crystal; space group; case; method; remark; result; measured
Zn4SnSiO8; I-4; -; rigid-ion Morse (force field); -; volume 12.4 Å³ per atom; -
NbOsO4; Cmmm; -; r2SCAN meta-GGA; -; density of states within about 0.2 eV of the Fermi level 0.502 states/eV per atom; -
Nb3ReS8; R3m; -; DFT-LDA; -; lowest optical phonon at the zone centre (negative if imaginary) 132.7 cm⁻¹; -
Hf₂ZrSiO₈; I4̄m2; +1.5% biaxial strain in the (001) plane, other dimensions held; GGA-PBEsol; doubtful; hole mass (harmonic mean over directions) 4.004 m_e; -
CsAg₂In₂As₃; P4̄m2; -0.75% biaxial strain in the (001) plane; GGA-PBEsol; -; "energy relative to the unstrained cell 0.631 meV/atom; mean in-plane stress, positive in tension -0.512 GPa"; -
A15 niobium-germanium; -; +1% biaxial strain in the (110) plane; r2SCAN meta-GGA; -; volume 17.2 Å³ per atom; unstrained Nb3Ge (Pm-3n): volume = 17.25 Å³/atom (diffraction)
GeSiO₄; Cmmm; -2.4% uniaxial strain along [100]; GGA-PBEsol; -; volume 8.5 Å³ per atom; -
hexagonal copper(II) selenide; -; -; vdW-DF-cx; -; density of states within about 0.4 eV of the Fermi level 0.376 states/eV per atom; -